Crystal & Space group & Case & Method & Remark & net magnetization [Bohr magnetons per atom] & experiment \\
\hline
trigonal Zr2PdMn3Al2 & P3m1, #156 & biaxially strained by +1.6% in the (10-10) plane & r²SCAN & - & 1.26 & - \\
tetragonal VMn2Sn & P4/mmm, #123 & - & PBEsol & doubtful & 0.65 & - \\
trigonal Fe3Co4Ge2 & P-3m1, #164 & - & r²SCAN & - & 1.53 & - \\
monoclinic Sr2MnO3 & C2/c, #15 & biaxially strained by -1% in the (001) plane & PBEsol & not the ground state & 0.83 & - \\
trigonal Gd2S2Te & P-3m1, #164 & fixed Ac2S2Te cell & PBEsol & - & 2.80 & - \\
Fe2CoGe & F-43m & - & r²SCAN & doubtful: the result may have an error that comes from the set-up or the analysis & 1.45 & saturation moment per atom 1.35 μB (polycrystal, 5 K, SQUID magnetometry at 5 T) \\
tetragonal MnCo2Ni9 & P4/mmm, #123 & pressure: 4 GPa & r²SCAN+rVV10 & - & 1.17 & - \\
RuCo2NiAl2 & P3m1 & - & LDA & - & 0.18 & - \\